Within DFT-r2SCAN, Ba2Pt4InAs3 in P-4m2, tetragonal is found to have an atomic volume of 21.8 Å3/atom. Within DFT-r2SCAN, Pt3Si4 in C2/m, monoclinic is found to have an atomic volume of 16.0 Å3/atom. Y6NiIr5 in Cmmm, orthorhombic was studied in DFT-r2SCAN, where its atomic volume equals 19.9 Å3/atom. Within r²SCAN+U, ordered Mg0.5Cd0.5PuO4 in Cmmm, orthorhombic is found to have an atomic volume of 13.1 Å3/atom. Within DFT-r2SCAN, Sc2Ir2Al in Immm, orthorhombic is found to have an atomic volume of 17.7 Å3/atom. Within DFT-r2SCAN, Ca3Pt2Ge2 in Pbcm, orthorhombic is found to have an atomic volume of 21.9 Å3/atom. Within DFT-r2SCAN, Y2InSi2 in Pbam, orthorhombic is found to have an atomic volume of 22.0 Å3/atom. Within DFT-r2SCAN, Sr2Pd2In in Immm, orthorhombic is found to have an atomic volume of 25.8 Å3/atom. As measured, Sr2Pd2In (C2/c) has a volume of 25.54 Å³/atom (diffraction). CsGeON in Pca21, orthorhombic was studied in DFT-r2SCAN, where its atomic volume equals 18.6 Å3/atom. V3Co2Rh3 in Immm, orthorhombic was studied in DFT-r2SCAN, where its atomic volume equals 12.8 Å3/atom. Sr2PdBi3 in Pmm2, orthorhombic was studied in r²SCAN+rVV10, where its atomic volume equals 32.5 Å3/atom. Within r²SCAN+rVV10, C14H16N2S2 in P21/c, monoclinic is found to have an atomic volume of 9.4 Å3/atom. Within DFT-r2SCAN, K2ZrIrO6 in Fm-3m, cubic is found to have an atomic volume of 12.9 Å3/atom. Within DFT-r2SCAN, La2Ni3Ga in Fmmm, orthorhombic is found to have an atomic volume of 20.2 Å3/atom. Within r²SCAN+rVV10, CH6ClNO in Pbcm is found to have an atomic volume of 9.7 Å3/atom. Experiment gives it a volume of 10.24 Å³/atom (100 K, diffraction). WIr in P4/mmm, tetragonal was studied in DFT-r2SCAN, where its atomic volume equals 14.9 Å3/atom. Measurements on WIr (Pmma) find a volume of 14.78 Å³/atom (diffraction). Within r²SCAN+rVV10, RbH2SI in Pmma, orthorhombic is found to have an atomic volume of 30.8 Å3/atom. Within DFT-r2SCAN, DyPdPb in P-62m, hexagonal is found to have an atomic volume of 22.4 Å3/atom. Zr4Sn in Imma, orthorhombic was studied in DFT-r2SCAN, where its atomic volume equals 22.3 Å3/atom. Within DFT-r2SCAN, V5Ru6Zn in Cmmm is found to have an atomic volume of 13.3 Å3/atom. U2NpZrN4 in P2/m, monoclinic was studied in DFT-r2SCAN, where its atomic volume equals 14.1 Å3/atom. Within DFT-r2SCAN, La2NiAu in Pmc21, orthorhombic is found to have an atomic volume of 25.3 Å3/atom. Within DFT-r2SCAN, Sc3PtN in Pnma, orthorhombic is found to have an atomic volume of 16.4 Å3/atom. C11H16BrN in P21 was studied in r²SCAN+rVV10, where its atomic volume equals 9.3 Å3/atom.